Measurements on Mg2TiO4 (cubic inverse spinel, Fd-3m) find a bulk modulus of 152 GPa (ultrasonic measurements). According to r2SCAN+U, Mg2TiO4 (Cmmm) has a bulk elastic modulus of 129 GPa.

Experiment gives Li2VSiO5 (P4/nmm) a bulk modulus of 99 GPa (single crystal, 295 K, high-pressure single-crystal XRD to 8.5 GPa). At the r2SCAN+U level, natisite-type Li2VSiO5 shows a bulk elastic modulus of 114 GPa.

According to r2SCAN+D4, As4SeS2 (R-3m) has a bulk elastic modulus of 33 GPa.

At the DFT-r2SCAN level, Hf2ZnN (P63/mmc) shows a bulk elastic modulus of 154 GPa.